DFT results

Within DFT (LDA), Al₃B₅N₈ (Pmm2, orthorhombic) is found to have a calculated lowest direct band-gap energy E_dir of 3.551 eV. ordered Y₃Ta₀.₅Nb₀.₅O₇ (C2/m, monoclinic) ((010) biaxial strain, ε = -0.75%) was studied in DFT-PBE, where its directionally averaged hole effective mass (harmonic mean) equals 1.778 m_0, its strain energy per atom equals 1.626 meV atom⁻¹ and its half-trace of the in-plane stress tensor (compression negative) equals -2.398 GPa. Within DFT-PBEsol, B1 cadmium sulfide (relaxed from the rocksalt structure) is found to have a ρ of 6.075 g/cm³, an average nearest-neighbour interatomic distance of 2.703 Å, a cell parameter a of 5.406 Å and a shortest interatomic distance involving Cd of 2.703 Å. Experiment gives CdS (Fm-3m) a = 5.464 Å (powder). Experiment gives CdS (greenockite, hexagonal, P63mc) a density of 4.82 g/cm³. Al₄C₂Ge (R3m, rhombohedral) (under 2 GPa pressure) was studied in revTPSS, where its near-Fermi-level density of states (DOS, window half-width ≈ 0.2 eV) equals 0.265 states/eV per atom. SrGaSnH (P3m1) (on the lattice of SrGaGeH) was studied in DFT-PBE (remark: without LO-TO splitting), where its top zone-centre optical mode equals 1202 1/cm. AlTaO4 (Cmmm) was studied in DFT-PBEsol, where its volume equals 10.4 Å³ per atom. Experiment gives AlTaO4 (C2/m) a volume of 11.73 Å³/atom (diffraction). rocksalt manganese sulfide ((001) in-plane biaxial strain of +2.4%, no out-of-plane cell relaxation) was studied in revPBE (remark: not the ground state), where its net magnetic moment μ equals 2.35 μB/atom. ordered Hf₀.₅Zr₀.₅O₂ (Pc, monoclinic) ((100) biaxial strain, ε = +1.5%) was studied in DFT-PBE, where its cell parameter a equals 5.030 Å, its cell length b equals 5.373 Å, its lattice parameter c equals 5.181 Å, its ρ equals 7.915 g/cm³, its average nearest-neighbour interatomic distance equals 2.066 Å and its shortest Zr–neighbor distance in the first coordination shell equals 2.047 Å. δ-Al₃Ni₂ was studied in DFT-PBE, where its ΔE_f equals -0.62 eV per atom. When it is measured, the formation enthalpy is -282.6 kJ/mol (δ). Within MACE-MPA-0 (machine-learned potential), Hf₂Ti₃CN₄ (R3m, rhombohedral) ((0001) biaxial strain, ε = -1%) is found to have a volume of 10.5 Å³ per atom. Within DFT-PBEsol, GST (Cm, monoclinic) is found to have a volume of 30.1 Å³ per atom. Within DFT-PBEsol, TiNbN₂ (P4/mmm, tetragonal) (ε_[001] = +0.5%, uniaxial) is found to have a volume of 10.0 Å³ per atom. Within mBJ, Zn2SiGeP4 (Pc) is found to have a calculated band gap E_g of 1.79 eV. silicon carbide (R3m, rhombohedral) was studied in DFT-PBE, where its near-Fermi-level density of states (DOS, window half-width ≈ 0.2 eV) equals 0.159 states/eV per atom. ordered SnGe₀.₅Si₁.₅N₄ (Pm, monoclinic) ((001) biaxial strain, ε = +1.5%) was studied in DFT-PBEsol, where its volume equals 12.7 Å³ per atom. ordered In₀.₇₅Ga₀.₂₅N (P3m1, trigonal) was studied in MACE-MPA-0 (machine-learned potential), where its ΔE relative to Pm equals 16.90 meV atom⁻¹. TiTaGeSi₃ (C2, monoclinic) ((100) biaxial strain, ε = -2.4%) was studied in DFT-PBE, where its cell parameter a equals 4.875 Å, its cell length b equals 8.230 Å, its lattice parameter c equals 4.854 Å, its ρ equals 7.452 g/cm³, its average nearest-neighbour interatomic distance equals 2.537 Å and its shortest Si–neighbor distance in the first coordination shell equals 2.499 Å. Within GFN1-xTB (tight binding), GaAl₂As₃ (P3m1, trigonal) ((0001) biaxial strain, ε = +1.2%) is found to have a volume of 22.8 Å³ per atom. Sc₂InN₃ (I4/mmm, tetragonal) (ε_[110] = +1.5%, uniaxial) was studied in DFT-PBEsol, where its volume equals 11.7 Å³ per atom. Within SCAN, NiZnInBi (P3m1) (+1% biaxial strain in the (0001) plane) is found to have a near-Fermi-level density of states (DOS, window half-width ≈ 0.2 eV) of 0.376 states/eV per atom and a ⟨v_F⟩ of 8.143 10⁵ m/s. Within HSE06@PBE, lead tungstate (I4₁/amd, tetragonal) is found to have a calculated lowest direct band-gap energy E_dir of 5.063 eV. When PbWO4 (I41/a) is measured, the optical gap is 4.3 eV (exciton peak from polarized reflectivity). zinc metasilicate (R32, rhombohedral) ((0001) biaxial strain, ε = -1%) was studied in DFT-PBEsol, where its volume equals 8.8 Å³ per atom. Experimentally, unstrained ZnSiO3 (C2/c) has a volume of 11.05 Å³/atom (diffraction). CaSbI (Fmmm, orthorhombic) was studied in PET-OMat-S (machine-learned potential), where its volume equals 33.7 Å³ per atom. LiAgCSe₃ (Cc, monoclinic) (under 6 GPa pressure) was studied in DFT-PBE, where its calculated band gap E_g equals 0.65 eV.